First-principles data

Within PET-OMat-S (machine-learned potential), rocksalt zinc monoxide (space group Fm3̄m) (remark: without LO-TO splitting) is found to have a maximum zone-center phonon frequency (no LO-TO splitting) of 211 1/cm. Experimentally, ZnO (P63mc) has a highest zone-centre phonon of 551.7 cm⁻¹ (single crystal, 10 K, inelastic neutron scattering). Within r2SCAN, BaIn2O4 (space group Fd-3m) (at 3 GPa) (remark: without LO-TO splitting) is found to have a maximum zone-center phonon frequency (no LO-TO splitting) of 614 1/cm. Cs2KAuF6 (space group Fm-3m) (on the lattice of Cs2KCuF6) was studied in MACE-MPA-0 (machine-learned potential) (remark: without LO-TO splitting), where its maximum zone-center phonon frequency (no LO-TO splitting) equals 512 1/cm. brownmillerite Sr₂In₂O₅ ((100) biaxial strain, ε = -1.2%) was studied in r2SCAN (remark: without LO-TO splitting), where its maximum zone-center phonon frequency (no LO-TO splitting) equals 720 1/cm. La₂GeSi (space group Amm2) was studied in PBEsol (remark: without LO-TO splitting), where its maximum zone-center phonon frequency (no LO-TO splitting) equals 263 1/cm. Within r2SCAN, MgHfSiO₅ (space group Cc) (remark: without LO-TO splitting) is found to have a maximum zone-center phonon frequency (no LO-TO splitting) of 997 1/cm. Within r2SCAN+rVV10, MoSeTe (space group P3̄m1) (remark: without LO-TO splitting) is found to have a maximum zone-center phonon frequency (no LO-TO splitting) of 294 1/cm. Within PBEsol, GeSi₇C₂ (space group R3m) (under 2 GPa pressure) (remark: without LO-TO splitting) is found to have a maximum zone-center phonon frequency (no LO-TO splitting) of 754 1/cm. Within MACE-MPA-0 (machine-learned potential), AlPbO₃ (space group P3̄1m) (remark: without LO-TO splitting) is found to have a maximum zone-center phonon frequency (no LO-TO splitting) of 557 1/cm. Within MACE-MPA-0 (machine-learned potential), Li₂GaBO₄ (space group I4̄) (remark: without LO-TO splitting) is found to have a maximum zone-center phonon frequency (no LO-TO splitting) of 833 1/cm. Y₃GaAlSb₅ (space group R3m) was studied in PBEsol (remark: without LO-TO splitting), where its maximum zone-center phonon frequency (no LO-TO splitting) equals 298 1/cm. ScY₂AlN₄ (space group R3̄m) was studied in PBEsol (remark: without LO-TO splitting), where its maximum zone-center phonon frequency (no LO-TO splitting) equals 639 1/cm. Ni5Sn (space group R32) was studied in PBEsol (remark: without LO-TO splitting), where its maximum zone-center phonon frequency (no LO-TO splitting) equals 284 1/cm. Within LDA, LiCuSc2Se4 (space group I-42m) (remark: without LO-TO splitting) is found to have a maximum zone-center phonon frequency (no LO-TO splitting) of 341 1/cm. Ba2SnPbO6 (space group C2/m) (+2% uniaxial strain along [100], other dimensions held) was studied in PBEsol (remark: without LO-TO splitting), where its maximum zone-center phonon frequency (no LO-TO splitting) equals 636 1/cm. Within PET-OMat-S (machine-learned potential), Ti2TaAlC2 (space group P63mc) (remark: without LO-TO splitting) is found to have a maximum zone-center phonon frequency (no LO-TO splitting) of 649 1/cm. MgAl₂Se₄ (space group I4̄) was studied in SOGGA (remark: without LO-TO splitting), where its maximum zone-center phonon frequency (no LO-TO splitting) equals 374 1/cm. Within BEEF-vdW, SnSi5 (space group I-4m2) (remark: without LO-TO splitting) is found to have a maximum zone-center phonon frequency (no LO-TO splitting) of 471 1/cm. NaMgAgF6 (space group P312) was studied in HSE06 (remark: doubtful: the cells may be in different spin or electronic states, so their differences needn't come from the stated change; without LO-TO splitting), where its maximum zone-center phonon frequency (no LO-TO splitting) equals 811 1/cm. CuCo₃Pt₂ (space group P2/m) was studied in EAM (force field) (remark: without LO-TO splitting), where its maximum zone-center phonon frequency (no LO-TO splitting) equals 268 1/cm. Within PBEsol, BaCaZr₂O₆ (space group Imm2) (remark: without LO-TO splitting) is found to have a maximum zone-center phonon frequency (no LO-TO splitting) of 774 1/cm. Within r2SCAN, AgTaO₃ (silver tantalate) (space group C2/m) ((010) biaxial strain, ε = +0.8%) (remark: without LO-TO splitting) is found to have a maximum zone-center phonon frequency (no LO-TO splitting) of 921 1/cm. Within PET-MAD-S 1.6 (machine-learned potential), Hf2ZrTaN4 (space group Pmm2) (remark: without LO-TO splitting) is found to have a maximum zone-center phonon frequency (no LO-TO splitting) of 663 1/cm. Within PET-MAD-S 1.6+D3(BJ) (machine-learned potential), LiTaRuSi (space group F-43m) (remark: without LO-TO splitting) is found to have a maximum zone-center phonon frequency (no LO-TO splitting) of 458 1/cm. Within PBEsol, Lu₂AsBi (space group R3̄m) ((0001) biaxial strain, ε = -1.2%) (remark: without LO-TO splitting) is found to have a maximum zone-center phonon frequency (no LO-TO splitting) of 178 1/cm. AuHg₂GaS₄ (space group I4̄2m) was studied in PBEsol (remark: without LO-TO splitting), where its maximum zone-center phonon frequency (no LO-TO splitting) equals 319 1/cm. Pd₅Sn₇ (space group I4mm) was studied in SevenNet-l3i5 (machine-learned potential) (remark: without LO-TO splitting), where its maximum zone-center phonon frequency (no LO-TO splitting) equals 180 1/cm. PdZn₂ (space group P3̄m1) was studied in PBEsol (remark: without LO-TO splitting), where its maximum zone-center phonon frequency (no LO-TO splitting) equals 203 1/cm. Within r2SCAN, NbVO₅ (space group Ama2) (biaxially strained by +3.6% in the (001) plane, cell otherwise fixed) (remark: without LO-TO splitting) is found to have a maximum zone-center phonon frequency (no LO-TO splitting) of 1015 1/cm. Within PBEsol, RbLaIn₂Cl₆ (space group R3) ((101̄0) biaxial strain, ε = -0.8%) (remark: without LO-TO splitting) is found to have a maximum zone-center phonon frequency (no LO-TO splitting) of 241 1/cm. Within r2SCAN, fluorite calcium difluoride (applied [001]–[110] shear of +3.38%) (remark: without LO-TO splitting) is found to have a maximum zone-center phonon frequency (no LO-TO splitting) of 331 1/cm. In the lab, unstrained CaF2 (fluorite, Fm-3m) shows a highest zone-centre phonon of 323 cm⁻¹ (single crystal, 300 K, Raman spectroscopy). Within PBEsol, L21 NbRu₂Al (remark: without LO-TO splitting) is found to have a maximum zone-center phonon frequency (no LO-TO splitting) of 307 1/cm.